Computed values

- BaSr3SbBr5 (space group Imm2), -2.4% biaxial strain in the (010) plane: r2SCAN meta-GGA static dielectric constant 8
- AgSbTe (space group C2/m): PET-OMat-S (machine-learned potential) formation energy 0.0 eV/atom
- TiNbVN3 (space group Cm): r2SCAN+SOC formation energy -1.4 eV/atom
- CuLi5O2Te (space group P4/mmm): PET-MAD-S 1.6 (machine-learned potential) lowest optical phonon at the zone centre (negative if imaginary) -57.42 cm⁻¹
- AgNiTi (space group I4mm): HSE06 hybrid DFT volume 14 Å³/atom
- ZnCd3Te4 (space group Pmm2): PET-MAD-S 1.6 (machine-learned potential) shear modulus (Hill average) 15.00 GPa, Young's modulus (Hill average) 39.97 GPa, Poisson's ratio (Hill average) 0.333, longitudinal speed of sound in a polycrystal 3.245 km/s, transverse speed of sound in a polycrystal 1.626 km/s, elastic Debye temperature 168.6 K
- CdClI2 (space group C2): DFT-LDA formation energy -0.8 eV/atom
- AuCaMgSi2 (space group I-4m2): DFT (PBEsol) computed band gap 0.0 eV
- Cu2Ir2Ni (space group C2/m): PET-OMat-S (machine-learned potential) formation energy 0.1 eV/atom
- Ag2K3NaTe3 (space group Amm2): HSE06 hybrid DFT electron effective mass 0.13 m_e
- AuO3Ta (space group R-3c): r2SCAN+rVV10 (remark: doubtful: it includes the strain energy of another functional's geometry) formation energy -1.9 eV/atom
- chalcopyrite AgAlS2, P = 1.5 GPa: r2SCAN meta-GGA lattice constant a 5.697 Å, lattice constant c 10.25 Å, density 3.971 g/cm³, mean distance to the nearest neighbour 2.322 Å, shortest distance from Al to its first shell of neighbours 2.247 Å, longest distance from Al to its first shell of neighbours 2.247 Å [experimental value: AgAlS2 (I-42d) at ambient pressure: a = 5.695, c = 10.26 Å; AgAlS2 (chalcopyrite, I-42d) at ambient pressure: density 3.94 g/cm³]
- LiZn3Zr4 (space group P4/mmm): DFT (PBEsol) formation energy -0.1 eV/atom
- GeS2 (space group P63mc): HSE06+D3(BJ) computed smallest direct gap 1.710 eV
- O5V2 (space group P-1), P = 12 GPa: DFT (PBEsol) highest zone-centre vibration of the computed cell 957.8 cm⁻¹
- BaHfS4Sr (space group P21/m): DSH computed band gap 4.2 eV